[GW (G₀W₀@PBEsol)] Co8P8Te5Se3 in P1, -3% (001) biaxial strain: calculated E_g (direct) = 0.940 eV
[DFT-HSE06] Y4Al5Zn in Amm2: calculated VBM–CBM gap = 0.00 eV
[DFT-r2SCAN] CsMg2Hg2As3 in Pmmm: ΔH_f = -0.47 eV per atom
[PBEsol+DMFT] RuPt2AgCu4 in R-3m, +1.5% (11-20) biaxial strain: largest long-lived d-shell local moment in the paramagnetic state = 0.824 μ_B, largest instantaneous d-shell magnetic moment = 1.687 μ_B, QP mass enhancement = 1.424
[DFT-r2SCAN] Pt2In in P6_3/mmc, 10 GPa: (V − V_0)/V_0 = -4.584 %
[MACE-MPA-0 (machine-learned potential)] Ir3CuAl6 in P3m1: bulk modulus B = 156 GPa
[DFT-r2SCAN] SrAg2Pb2 in P4/nmm: ΔH_f = -0.27 eV per atom
[LAK] Y2TaP3O in Immm: electronic DOS in a window of about ±0.2 eV centered on the Fermi energy = 0.052 states/eV per atom
[DFT-PBEsol] Ca2PdIrIn in Pmmm: configurational energy relative to the ordered Pmmn structure containing 0% unlike pairs = -3.160 meV per atom
[PET-OMat-S (machine-learned potential)] Ru3AgCu4 in P2/m: Hill-averaged shear modulus G_H = 68.83 GPa, Hill Young's modulus E_H = 182.6 GPa, Hill-averaged Poisson ratio = 0.327, v_L (polycrystal) = 5.104 km/s, speed of sound (shear waves, polycrystal) = 2.590 km/s, elastic Debye temperature θ_D = 363.3 K
[DFT-PBEsol] ZnSb2O6 in P-31m: lowest zone-center optical phonon frequency (negative if imaginary) = 111.0 cm^-1
[DFT-r2SCAN] Al3Ga in Pm-3m: bulk modulus B = 83 GPa
[DFT-r2SCAN] Ni2AuAgSb4 in P2/m: elastic Debye temperature θ_D = 218.0 K
[DFT-HSE06] SrRuTeO6 in P312, -0.75% (0001) biaxial strain: maximum atom-resolved spin moment = 1.331 μ_B, strain energy = 1.521 meV per atom, average in-plane normal stress (+ tensile, − compressive) = -2.329 GPa
[SevenNet-0 (machine-learned potential)] CuBiO2 in Immm: mean atomic volume = 16.9 Å³ per atom
[DFT-HSE06] CO2 in P4_2/mnm: electron band mass = 0.71 m0
[PET-OMAD-S (machine-learned potential)] MgSn2ZnTe4 in Pmm2: ΔH_f = -0.26 eV per atom
[DFT (LDA)] CoBiS3 in C2/m: mean atomic volume = 20.5 Å³ per atom
[SevenNet-0 (machine-learned potential)] Ca2HfTiO6 in I4/m, +1.6% [100] uniaxial strain: strain energy = 1.827 meV per atom, σ (uniaxial, tension positive) = 2.985 GPa
[DFT-PBEsol] Fe3CoPt2Ni2 in Pmmm: electronic DOS in a window of about ±0.2 eV centered on the Fermi energy = 0.777 states/eV per atom, spin polarisation of the electronic states near the Fermi level = -40.41 %, maximum atom-resolved spin moment = 2.791 μ_B
[HSE06+D3] α-nitrogen (N), 1.5 GPa (remark: doubtful: the pseudopotential, basis or grid may have caused an error): calculated VBM–CBM gap = 9.20 eV [experiment: N2 (Pa-3): optical gap = 8.5 eV (film, 6 K, VUV absorption)]
[DFT-HSE06] Cu3Ag6In2 in C2/m: mean atomic volume = 16.9 Å³ per atom
[PET-OMAD-S (machine-learned potential)] L12 YPd3 in Pm-3m (remark: without LO-TO splitting): highest phonon wavenumber at q = 0 (without LO–TO splitting) = 192 cm^-1
[SOGGA] Ag2CuIn2 in C2/m: electronic DOS in a window of about ±0.2 eV centered on the Fermi energy = 0.290 states/eV per atom
[DFT-r2SCAN] Mn2IrN in P-6m2 (remark: doubtful: a missing or small moment may come from starting with too little spin, or none): ΔH_f = -0.10 eV per atom
[DFT-HSE06] Ni5S in P-1, using the Pd5S cell parameters (remark: doubtful: the cells may differ in a second way, such as a distortion that only some of them made, so their differences needn't come from the stated change): magnetic moment per atom = 0.73 μ_B/atom
[DFT-PBEsol] CdHgSTe in P3m1, +0.5% (11-20) biaxial strain: strain energy = 0.222 meV per atom, average in-plane normal stress (+ tensile, − compressive) = 0.323 GPa
[LDA+SOC] D022-type Ni3Al (remark: doubtful: it includes the strain energy of another functional's geometry): energy difference ΔE with respect to the Pm-3m phase = 27.75 meV per atom
[MACE-MPA-0 (machine-learned potential)] CrMn3S6 in R-3: mean atomic volume = 17.1 Å³ per atom
[DFT-r2SCAN] BaAg2MnSe4 in I222: electronic DOS in a window of about ±0.2 eV centered on the Fermi energy = 0.468 states/eV per atom, spin polarisation of the electronic states near the Fermi level = 66.58 %, maximum atom-resolved spin moment = 3.841 μ_B
[DFT-HSE06] RhPt2Cu4Ni in I4/mmm, -1% (001) biaxial strain: mean atomic volume = 12.8 Å³ per atom
[MACE-MPA-0 (machine-learned potential)] Ta2Co3Ag2 in R3m: bulk modulus B = 124 GPa